At the HSE06@PBE level, Ga2AlP2Sb in I-4m2 shows a calculated direct band gap of 1.135 eV.
According to DFT-PBEsol, a 2D form of WSSe (+1% uniaxial strain along a shortest lattice vector) has an electron effective mass m* of 0.31 m0.
At the DFT-PBE level, K2Br3 (potassium bromide) in R-3c, #167 (remark: doubtful: it relaxed to a cell whose proportions differ from the given one's by over 8%) shows an E_f of -1.33 eV per atom.
At the PET-OMat-S (machine-learned potential) level, InGaP2 in P3m1 (+1.8% shear strain between [1-100] and [11-20]) (remark: without LO-TO splitting) shows a maximum zone-center phonon frequency (no LO-TO splitting) of 340 cm^-1. In experiments on unstrained InGaP2 (alloy, F-43m), the highest zone-centre phonon is 372 cm⁻¹ (infrared transmission).
At the HSE06@PBE level, SnGe3Se3Te in Pm, #6 (+1.5% uniaxial strain along [010]) shows a calculated electronic band gap of 0.92 eV.
At the r2SCAN+D3(BJ) level, ZrTe2 in Pa-3 shows a ΘD (elastic) of 213.3 K.
According to r2SCAN+D3(BJ)-ATM, CuAlTi2O6 (copper aluminum titanium oxide) in R3, #146 (-2.25% biaxial strain in the (0001) plane) (remark: doubtful) has an ε(0) of 23.9.
At the PET-OMat-S (machine-learned potential) level, the Fe-Co-Ni compound FeCo2Ni in P4mm, #99 shows a volume per atom of 11.0 Å³/atom.
At the PET-MAD-S 1.6 (machine-learned potential) level, GeGa2Te4 in I-4m2, #119 shows a volume per atom of 27.8 Å³/atom.
At the LAK level, Tl2CsScF6 (thallium cesium scandium fluoride) in I4/m, #87 (at 8 GPa) shows an electron effective mass m* of 0.47 m0.
At the DFT (LDA) level, the Ni-Au compound Ni3Au in R-3m, #166 (+1.5% shear strain between [1-100] and [11-20]) shows a DOS near EF (about ±0.2 eV) of 1.574 states/eV per atom, an average Fermi velocity of 2.220 10⁵ m/s, a degree of spin polarisation around EF of -75.77 % and a largest atomic spin magnetic moment of 0.647 Bohr magnetons.
At the DFT-PBEsol level, Mn4Na4PAs3 in P4mm, #99 shows an a of 3.994 Å, a lattice constant c of 13.95 Å, a theoretical density of 4.233 g/cm3 and a mean nearest-neighbour distance of 2.629 Å.